First-principles data

According to r2SCAN+U, Sr$_{4}$MnO$_{5}$ (space group I4/m, tetragonal) has a formation energy of -2.76 eV per atom. According to r2SCAN+rVV10, Tl6ThI10 (space group P-1) has a formation energy of -0.90 eV per atom. According to PBE, LuLF (space group I4$_{1}$/a, tetragonal) has a formation energy of -3.69 eV per atom. At the r2SCAN+rVV10 level, Hg$_{7}$O$_{6}$F$_{2}$ (space group C2, monoclinic) shows a formation energy of -0.66 eV per atom. According to PBE, Sr$_{2}$Sn (space group P-62m, hexagonal) has a formation energy of -0.60 eV per atom. At the r2SCAN+U+rVV10 level, Li2CoI4 (space group I-42m) shows a formation energy of -0.89 eV per atom. According to r2SCAN, Ni$_{3}$In$_{7}$ (space group Im-3m, cubic) has a formation energy of -0.18 eV per atom. Measurements on Ni3In7 (Im-3m) find a formation enthalpy of -176.9 kJ/mol (298.15 K, experimental value quoted from Schmid). According to r2SCAN+rVV10, hexagonal GST147 has a formation energy of -0.12 eV per atom. Experiment gives it a formation enthalpy of -135.32 kJ/mol, or -0.11687 eV/atom (layered tetradymite-like, 298 K, silver-saturated, extrapolated from 455-505 K, EMF of galvanic cells). According to r2SCAN, FeCoP (space group P-62m, hexagonal) has a formation energy of -0.42 eV per atom. According to r2SCAN+rVV10, TaVO$_{4}$ (space group Pnc2, orthorhombic) has a formation energy of -2.98 eV per atom. At the PBE0 level, NaSrFeIrO6 (space group R3) shows a formation energy of -1.56 eV per atom. According to r2SCAN, alpha-tin(II) selenide (space group Pnma, orthorhombic) has a formation energy of -0.43 eV per atom. Measurements on SnSe (Pnma) find a formation enthalpy of -89.96 kJ/mol. According to r2SCAN, Cs3Pt2Au2Ga (space group Pmmn) has a formation energy of -0.20 eV per atom. According to r2SCAN, SrLaCuCrO$_{5}$ (space group C2/m, monoclinic) has a formation energy of -2.59 eV per atom. At the r2SCAN level, MoAl$_{3}$ (space group Immm, orthorhombic) shows a formation energy of -0.31 eV per atom. At the r2SCAN+rVV10 level, CaNi3O6 (space group Cmcm) shows a formation energy of -1.55 eV per atom. At the r2SCAN level, ZrSnCl$_{6}$ (space group R-3, rhombohedral) shows a formation energy of -1.73 eV per atom. According to r2SCAN, Li$_{3}$Pt$_{2}$Sb$_{2}$ (space group P-4m2, tetragonal) (non-spin-polarized) has a formation energy of -0.71 eV per atom. According to r2SCAN+U, Fe$_{4}$V$_{3}$O$_{12}$ (space group P1, triclinic) has a formation energy of -1.97 eV per atom. According to r2SCAN+rVV10, Ca$_{2}$Y$_{2}$Sb$_{2}$O (space group I4/mmm, tetragonal) has a formation energy of -1.71 eV per atom. At the r2SCAN level, Hf2TeO6 (space group P21) shows a formation energy of -2.83 eV per atom. At the r2SCAN level, Re$_{2}$B$_{3}$ (space group R3m, rhombohedral) shows a formation energy of -0.38 eV per atom. According to r2SCAN, Pb2Ru2O7 (space group P2/c) has a formation energy of -1.10 eV per atom. According to r2SCAN, CsAlGeSi4 (space group Ama2) has a formation energy of -0.02 eV per atom. At the r2SCAN+U level, Co$_{2}$TeO$_{6}$ (space group Pc, monoclinic) shows a formation energy of -1.08 eV per atom. At the r2SCAN level, Th3Pt3Bi4 (space group R3m) shows a formation energy of -0.78 eV per atom. According to r2SCAN+D4, YOI (space group P4/nmm) has a formation energy of -3.04 eV per atom. According to PBE, Hf$_{3}$PtN (space group Pm-3m, cubic) has a formation energy of -1.10 eV per atom. At the r2SCAN level, tetragonal inverse Heusler Mn$_{2}$FeGa shows a formation energy of -0.13 eV per atom. At the r2SCAN level, antiferrodistortive europium titanium oxide shows a formation energy of -3.47 eV per atom. At the r2SCAN+rVV10 level, TlSbTe2 (space group P-1) shows a formation energy of -0.21 eV per atom. According to PBE, LiBaInP2 (space group P21/c) has a formation energy of -0.78 eV per atom.